trigonal SbI3 by r2SCAN+rVV10 → D_calc 5.07 g/cm^3, decomposition energy (negative if stable) -128 meV/atom, atomisation energy per atom 2.16 eV atom⁻¹; vs experiment: density 4.85 g/cm³ (hexagonal, 297 K), cohesive energy 1.73 eV per atom (heats of formation)
orthorhombic Cu4SeS (C2221) by r2SCAN meta-GGA → E_form -0.14 eV atom⁻¹
Au2Be (I4/mmm), element: Au by PBEsol, harmonic → one-dimensional root mean square displacement of gold atoms at 298 K (PBEsol) 0.090 angstrom
monoclinic Nd2ReOs3B4 (C2) by r2SCAN meta-GGA → D_calc 11.92 g/cm^3, decomposition energy (negative if stable) 52 meV/atom, DOS at the Fermi level 0.64 per eV per atom
hexagonal CaAlSi (P63/mmc) by r2SCAN meta-GGA → V/N 22.4 Å³/atom
tetragonal LaBiSe (I4/mmm) by r2SCAN+rVV10 → V/N 29.4 Å³/atom
orthorhombic Na3VO4 (Pmn21) by HSE06 hybrid DFT → computed smallest valence-to-conduction band separation at the same k-point 5.82 eV
tetragonal Cs2OsWO8 (I-42m) by r2SCAN meta-GGA (remark: without LO-TO splitting) → highest-frequency Γ mode without LO–TO splitting 1007 cm-1
tetragonal Li2LaPd2 (I4/mmm) by r2SCAN meta-GGA → electrical resistivity at 300 K 16.1 μΩ·cm
tetragonal ZrSiS (P4/nmm) by DFT (PBEsol) → λ⟨ω²⟩ 136 meV², electron-phonon-coupling-weighted log-average phonon energy 29.7 meV
Li3Be2I7 (C2/m) by r2SCAN+rVV10 → V/N 30.7 Å³/atom
Ruddlesden-Popper Ba2SnO4 (I4/mmm) by r2SCAN meta-GGA → D_calc 6.60 g/cm^3, decomposition energy (negative if stable) -30 meV/atom, atomisation energy per atom 5.28 eV atom⁻¹; vs experiment: Ba2SnO4 (I4/mmm): density 6.4 g/cm³ (nanostructure, experimental, nanocrystalline powder, hydrostatic in toluene)
hexagonal Th5Sn3 (P63/mcm) by r2SCAN meta-GGA → E_form -0.56 eV atom⁻¹; vs experiment: formation enthalpy -510.4 kJ/mol, or -0.6612 eV/atom (298 K, direct synthesis calorimetry)
hexagonal ReGa (P63/mmc) by DFT (PBEsol) → minimum eigenvalue of the electron-phonon resistivity tensor ρ_e-ph at 300 K 42.11 μΩ·cm, resistivity anisotropy ρ_max/ρ_min 1.15, resistivity of a square wire of width 8 nm at 300 K 62.8 μΩ·cm
CsCu3Te2 (C2/m) by HSE06 hybrid DFT → computed smallest valence-to-conduction band separation at the same k-point 1.17 eV
monoclinic Na2CO3 by r2SCAN meta-GGA (remark: without LO-TO splitting) → highest-frequency Γ mode without LO–TO splitting 1457 cm-1; vs experiment: Na2CO3 (C2/m): highest zone-centre phonon 1425 cm⁻¹ (film, 80 K, infrared absorption)
tetragonal AuCl (I41/amd) by optB86b-vdW → E_form -0.28 eV atom⁻¹; vs experiment: formation enthalpy -35 kJ/mol (298 K, thermochemical tables)
monoclinic NaCa2AsTe4 (Cm) by r2SCAN meta-GGA → V/N 30.7 Å³/atom
monoclinic TaO2(ClO2) (P21) by r2SCAN+rVV10 → D_calc 5.42 g/cm^3, decomposition energy (negative if stable) 227 meV/atom, atomisation energy per atom 5.16 eV atom⁻¹
YAc2CoO6 (R-3) by r2SCAN+U → rigidity modulus 38 GPa, modulus of elasticity in tension 105 GPa
hexagonal NaCaSb (P63/mmc) by r2SCAN meta-GGA → total magnetic moment per atom 0.00 μB/atom
tetragonal Mn2NH (P4/mmm) by PBEsol, harmonic → lowest non-acoustic phonon frequency at Γ using the PBEsol functional (negative values denote imaginary modes) 172 cm-1, PBEsol wavenumber of the highest mode at q = 0 with no LO-TO correction 899 cm-1, PBEsol frequency of the softest cell-doubling mode (negative values denote imaginary modes) 108 cm-1, most negative phonon frequency (PBEsol, 0 if no imaginary modes) 0 cm-1, highest phonon frequency calculated with PBEsol 923 cm-1, centroid of the PBEsol phonon density of states 433 cm-1
ordered inverse spinel Mg2SnO4 (P4122), temperature: 300, bands: hse06, carriers: electrons, doping: 19 by r2SCAN's bands fitted to HSE06's (with spin-orbit coupling) → band-gap energy of the bands employed, from HSE06 with spin-orbit coupling (SOC) 4.81 eV
Sc2AlB2 (P63/mmc) by r2SCAN+rVV10 → E_form -0.64 eV atom⁻¹
monoclinic ZrTi3C2F4 (Pm) by r2SCAN+rVV10 → V/N 11.6 Å³/atom
rhombohedral CuCrS2 (R3m) by r2SCAN meta-GGA → electron DOS mass 8.80 m₀, lightest principal electron mass 1.65 m₀, largest principal value of the conduction-band effective mass tensor 44.36 m₀, vertical energy gap from the conduction band edge to the next band up 0.69 eV, hole density-of-states effective mass 1.78 m₀, m_h* along the lightest direction 0.91 m₀
KAgTe2 (P4/mbm) by r2SCAN+rVV10 → total magnetic moment per atom 0.00 μB/atom
trigonal Ca3Al4Si2 (P-3m1) by DFT (PBE) → V/N 22.4 Å³/atom
NaCl-type RhH by r2SCAN meta-GGA → maximum on-site magnetic moment 0.69 μ_B, saturation magnetic polarisation J_s 0.57 T, magnitude of the spin polarisation of the Fermi-level density of states 49 %, energy of the lowest non-ferromagnetic order relative to the ferromagnetic state 35 meV per magnetic atom
Li2PdPt (Imm2) by phonons alone in PBEsol, at 300 K → electronic mean free path ℓ at T = 300 K 25.3 nm
cubic TlMgCl3 (Pm-3m) by DD-RSH-CAM with spin-orbit coupling → computed lowest direct band-to-band transition energy minus band gap in DD-RSH-CAM 0.00 eV
trigonal KGeIO6 (P312) by r2SCAN, for one domain at 0 K → magnitude of the longitudinal piezoelectric coefficient d_33 along c 0.0 pC/N